hexagonal BaTiS3 (P63cm): calculated and measured properties

Band gap
- measured: 0.28 eV (quasi-1D hexagonal, optical absorption)
- measured: 0.3 eV (hexagonal, approximate value)
- measured: 0.35 eV (quasi-1D hexagonal, polarised infrared transmission)
- calculated, r²SCANh: 0.93 eV